In experiments on GaS (3-layer polytype, R-3m), the band gap is 2.55 eV (film, room-temperature photoluminescence).
Task: estimate the MN12-SX result for the gallium sulfide GaS in R-3m (+2% biaxial strain in the (10-10) plane, other dimensions held).
Answer: computed band-gap energy 2.5 eV

Task: estimate the PBEsol+DMFT result for NiIrSn8 intermetallic in C222.
Answer: computed band-gap energy 0.0 eV

Q: What does rMGGAC give for NiTa2O6 in P-421m?
A: The computed band-gap energy is 2.9 eV.

Task: estimate the HSE06 result for PoSe3 in Im-3m (+2.25% biaxial strain in the (001) plane, other dimensions held).
Answer: computed band-gap energy 0.0 eV

Q: What does HSE06 give for K2CdGe in Cmcm (at 1 GPa)?
A: The computed band-gap energy is 0.4 eV.

Q: What does HSE06 give for Cu2Ge3Se5 in R-3m?
A: The computed band-gap energy is 0.0 eV.

Q: What does AM05 give for NbPt3 intermetallic in I4/mmm (+1.2% biaxial strain in the (001) plane)?
A: The computed band-gap energy is 0.0 eV.

Task: estimate the LDA result for In3GaAs3P in P4/mmm (+2.4% biaxial strain in the (001) plane).
Answer: computed band-gap energy 0.0 eV

Task: estimate the HSE06 result for tetragonal PdF2 (remark: doubtful: a missing or small moment may come from starting with too little spin, or none).
Answer: computed band-gap energy 0.0 eV

Task: estimate the WC result for TlSbF6 in R-3.
Answer: computed band-gap energy 4.8 eV

Task: estimate the rev-vdW-DF2 result for LuOBr in Pmmn.
Answer: computed band-gap energy 4.3 eV

Experimentally, AgInS2 (chalcopyrite, I-42d) has a band gap of 1.87 eV (direct).
Q: What does LDA give for the silver indium sulfide AgInS2 in R-3m?
A: The computed band-gap energy is 0.0 eV.

Task: estimate the HSE06 result for CrCo2 in Cmcm (-1% biaxial strain in the (001) plane).
Answer: computed band-gap energy 0.0 eV

Q: What does r2SCAN give for the iron cobalt germanide FeCo3Ge in Cmcm (at 4 GPa)?
A: The computed band-gap energy is 0.0 eV.

When Al0.40Ga0.60As (alloy, F-43m) is measured, the band gap is 1.92 eV (film, 296 K, band-edge photoluminescence peak energy, composition by AES).
Q: What does HSE06 give for the aluminum gallium arsenide Al2Ga3As5 in Imm2?
A: The computed band-gap energy is 1.9 eV.

When unstrained MgSiO3 (enstatite, Pbca) is measured, the band gap is 8.8 eV (300 K, normal-incidence specular reflectance).
Task: estimate the EV93 result for MgSiO3 in P21/c (+1% biaxial strain in the (100) plane).
Answer: computed band-gap energy 5.5 eV

Task: estimate the r2SCANh result for Al4CO4 in Cmc21 (-1% uniaxial strain along [100]).
Answer: computed band-gap energy 5.1 eV

Q: What does HSEsol give for Ba2CoZnO2S2 in P3m1?
A: The computed band-gap energy is 2.9 eV.

Q: What does HISS give for CO2 in P42/mnm (at 4 GPa)?
A: The computed band-gap energy is 9.6 eV.

Task: estimate the HSE03 result for BaMoS4 in I41/a.
Answer: computed band-gap energy 1.7 eV

Task: estimate the evGW0@r2SCAN result for C2F3N in Cmc21 (at 3 GPa).
Answer: computed band-gap energy 12.4 eV

Q: What does LDA give for CaCu2Sn2 intermetallic in P4/nmm?
A: The computed band-gap energy is 0.0 eV.

Q: What does PBEsol give for the cobalt nickel silicide CoNi5Si6 in Pmm2?
A: The computed band-gap energy is 0.0 eV.

Q: What does r2SCAN give for the lead cadmium tin sulfide Pb3Cd2Sn3S8 in Cm?
A: The computed band-gap energy is 0.4 eV.